In4Co in I4/mmm by DFT-PBEsol -> atomic volume 21 Å3/atom
MgSc2SeSTe2 in P1, No. 1 by r2SCAN+SOC -> atomic volume 33 Å3/atom
MgCN2 in R-3m, +1% biaxial strain in the (11-20) plane by DFT-HSE06 -> atomic volume 11 Å3/atom
Sn2ZrSe6 in R-3, No. 148, -3.6% (0001) biaxial strain by r2SCAN+D3(BJ) -> atomic volume 25 Å3/atom
orthorhombic indium vanadate, under uniaxial strain of -0.8% in the [100] direction by DFT-PBEsol -> atomic volume 14 Å3/atom [experiment: unstrained InVO4 (Cmcm): volume 13.53 Å³/atom (diffraction)]
rocksalt titanium nitride by r2SCAN+D3(BJ) -> atomic volume 9 Å3/atom [experiment: volume 9.51 Å³/atom (diffraction)]
CaIn2PbI3Br3 in P1, No. 1 by r2SCAN+SOC -> atomic volume 41 Å3/atom
monoclinic zirconia, under uniaxial strain of -3.6% in the [010] direction by DFT-r2SCAN -> atomic volume 12 Å3/atom [experiment: unstrained ZrO2 (P21/c): volume 11.74 Å³/atom (diffraction)]